First-principles data

CdHgSTe (R3m), P substituting for S, 1 in 7; PBE; lattice constant a: 4.423 Å; unit cell dimension c: 22.11 Å; doped-site bond distance d_avg, averaged over the 4 nearest neighbours: 2.509 Å; relative change in mean atomic volume: -0.623 %
aluminum chloride (AlCl3) (C2/m, #12), nanosheet, 1 layer thick; r²SCAN+rVV10; IP: 8.28 eV
SiC (P3m1, #156), substitutional nitrogen impurity at the carbon site (site 3 of 5), 1/20 substitution; PW91; calculated largest energy gap near the Fermi level: 1.351 eV; calculated occupied-unoccupied gap: 0.000 eV [measured: undoped SiC (6H, P63mc): band gap 3.03 eV]
cadmium telluride (CdTe), film, in (110) orientation,, thickness ~9 Å, Se replacing the outermost Te atoms; PBEsol; IP: 5.52 eV
PdPb2 intermetallic (I4/mcm, #140), (101)-oriented surface, 11.1 Å thick; PBE; density of states within about 0.2 eV of the Fermi energy: 0.476 states/eV per atom
L12 La3In, (111)-oriented surface, 14.7 Å thick; SevenNet-0 (machine-learned potential); surface energy: 0.49 J/m2
HgAs2O6 (P-31m, #162), (11-20)-oriented surface, 7.4 Å thick; PBEsol; IP: 6.97 eV
Fe14CoPd intermetallic (Pm-3m, #221); WC; magnetization M: 2.29 Bohr magnetons per atom
SrCaCu2Sb2 (P-3m1), Pb substituting for Cu, 1 in 8; PBE; substitution energy E_sub: 1.68 eV
SiGe (Imm2, #44), (010)-oriented surface, 7.9 Å film with H-terminated surfaces; PBEsol; IP: 4.53 eV
SiGeO4 (Cmmm, #65); PBEsol; volume: 8.6 Å³ per atom
Ti2SiGe3 (C2, #5); PBEsol; lattice constant a: 4.933 Å; unit cell dimension b: 8.446 Å; unit cell dimension c: 4.989 Å; density: 6.277 g cm⁻³; average nearest-neighbor distance ⟨dNN⟩: 2.588 Å; lattice parameter β (conventional cell): 119.6 °
rock-salt ZrC (Fm-3m); r2SCAN; lattice constant a: 4.713 Å [measured: a = 4.698 Å (face-centred cubic)]
indium gallium antimonide (InGaSb2) (Cm, #8), (010)-oriented surface, 5.7 Å thick; r²SCAN+D3(BJ)-ATM (remark: doubtful: it includes the strain energy of another functional's geometry); surface energy: 0.34 J/m2
indium gallium aluminum phosphide (In3Ga2AlP6) (P3m1, #156); r2SCAN; lattice constant a: 4.015 Å; unit cell dimension c: 19.74 Å
cadmium tin arsenide (CdSnAs2) (R-3m, #166); PBEsol; lattice constant a: 3.967 Å; unit cell dimension c: 19.54 Å; density: 7.125 g cm⁻³; average nearest-neighbor distance ⟨dNN⟩: 2.808 Å; min. internuclear distance: 2.807 Å [measured: CdSnAs2 (chalcopyrite, I-42d): density 5.72 g/cm³]
Zn6As3BrCl2 (P31m, #157); PBEsol; volume: 23.9 Å³ per atom
yttrium aluminum germanide (YAlGe) (Cmcm, #63); PBEsol; lattice constant a: 4.029 Å; unit cell dimension b: 10.31 Å; unit cell dimension c: 5.727 Å; density: 5.261 g cm⁻³; average nearest-neighbor distance ⟨dNN⟩: 2.771 Å; min. internuclear distance: 2.700 Å [measured: a = 4.05, b = 10.44, c = 5.765 Å (diffraction, on the paper's own axes)]
ilmenite-type NaBiO3, (11-20)-oriented surface, 11.2 Å thick; HSE06; calculated lowest direct bandgap: 2.395 eV
PdNi intermetallic (R-3m, #166), substitutional cobalt impurity at the nickel site, 1/16 substitution; PBEsol; substitution energy E_sub: 0.00 eV
NbWCr2N2 (P4/nmm), (100) surface, 7.5 Å film; PBE (remark: doubtful); density of states within about 0.2 eV of the Fermi energy: 0.811 states/eV per atom
molybdenum tungsten oxide (MoWO6) (P-1, #2); PBEsol; formation energy from the elements: -2.09 eV/atom
D022 NbPd3 (I4/mmm, #139), (100)-oriented surface, 3.9 Å thick; PBE; vacuum work function: 4.83 eV
Ge3Si3N8 (P-6, #174), neutral antisite nitrogen on the germanium sublattice, 28-atom host supercell, chemical potentials taken from the elemental phases; MACE-MPA-0 (machine-learned potential); energy of formation: 7.46 eV
magnesium cadmium chromium selenide (MgCdCr4Se8) (F-43m, #216); PBEsol; volume: 21.6 Å³ per atom
GeBiSbTe4, nanosheet; PBEsol (remark: doubtful); IP: 4.58 eV
Al4Ga2NP2As3 (Cm, #8); r²SCAN+D3(BJ); CBM effective mass: 0.15 m0
Cu, (111)-oriented surface, 12.6 Å thick; PW91; density of states within about 0.2 eV of the Fermi energy: 0.322 states/eV per atom
WGeSi (Cmmm, #65); PET-OMAD-S (machine-learned potential); bulk modulus B: 201 GPa
BiSb3Se4Te2 (Pm, #6), nanosheet, 1 layer thick; SCAN; IP: 5.76 eV
TaPtAs2Br2 (Pm, #6), nanosheet, 1 layer thick; PBE+D3(BJ) (remark: doubtful); vacuum work function: 4.81 eV
Zn5SeTe4 (R3m); r²SCAN+D3(BJ); direction-averaged hole mass mh (harmonic mean): 0.245 m0